Q: What does SevenNet-l3i5 (machine-learned potential) give for Mg2STe (P1)?
A: The relative energy E_rel (reference: I-42d ordering) is 12.00 meV atom⁻¹.

Q: What does r²SCAN give for cubic Laves phase PuRu2 (remark: doubtful)?
A: The net magnetization is 1.12 μB/atom.

Q: What does vdW-DF-cx give for C12H10Cl2CdN2O4 (P-1) (remark: doubtful)?
A: The directionally averaged hole effective mass (harmonic mean) is 1.776 mₑ.

Task: estimate the optB88-vdW result for Y3PS2 (C2/c).
Answer: calculated bandgap energy 0.00 eV

Task: estimate the WC result for Ga3In3P2Sb4 (Cm) (remark: doubtful: it includes the strain energy of another functional's geometry).
Answer: formation enthalpy -0.10 eV/atom

Q: What does HSE give for Li2O (Pnma) (-3% biaxial strain in the (100) plane)?
A: The a-axis lattice constant is 5.102 Å, the length of lattice vector b is 2.993 Å, the lattice parameter c is 5.640 Å, the density is 2.305 g/cm³, the mean NN distance is 1.903 Å and the shortest Li–neighbor distance in the first coordination shell is 1.881 Å.
In experiments on unstrained Li2O (Fm-3m), the density is 2 g/cm³ (293 K).

Task: estimate the vdW-DF-C09 result for intermetallic RuPt (P4/mmm).
Answer: calculated bandgap energy 0.00 eV

Task: estimate the GGA-PBEsol result for Ba2IrInO6 (barium iridium indium oxide) (C2/m).
Answer: net magnetization 0.20 μB/atom

Task: estimate the PET-OMat-S (machine-learned potential) result for Co3AsO8 (R-3m) (at 5 GPa).
Answer: V/N 10.2 A^3/atom

Q: What does r²SCAN give for LaScAl2O6 (lanthanum scandium aluminum oxide) (P4/mmm) (applied [100]–[001] shear of +0.75%)?
A: The directionally averaged hole effective mass (harmonic mean) is 0.788 mₑ, the E_strained − E_unstrained is 0.260 meV atom⁻¹ and the τ is 1.082 GPa.

Q: What does HSE give for CaLaCo4Ge4 (calcium lanthanum cobalt germanide) (P4/mmm)?
A: The mean density of states in a window of roughly ±0.2 eV centred on EF is 0.348 states/eV per atom.

Task: estimate the BEEF-vdW result for CoGe2 (Cmce).
Answer: mean density of states in a window of roughly ±0.4 eV centred on EF 0.455 states/eV per atom

Task: estimate the SevenNet-l3i5 (machine-learned potential) result for beta-tridymite SiO2 (P63/mmc).
Answer: V/N 17.3 A^3/atom
Experiment gives SiO2 (P63/mmc) a volume of 15.23 Å³/atom (diffraction).

Task: estimate the PET-OMat-S (machine-learned potential) result for Zr3AlC (zirconium aluminum carbide) (Pm-3m) (under biaxial strain of -0.5% in the (001) plane).
Answer: V/N 18.4 A^3/atom

Task: estimate the MS-PBEl result for WCo3Si4 (tungsten cobalt silicide) (R3).
Answer: mean density of states in a window of roughly ±0.2 eV centred on EF 0.721 states/eV per atom

Q: What does HSE give for Ge6Si5C3 (Cm) (remark: doubtful)?
A: The calculated minimum direct band gap is 0.244 eV.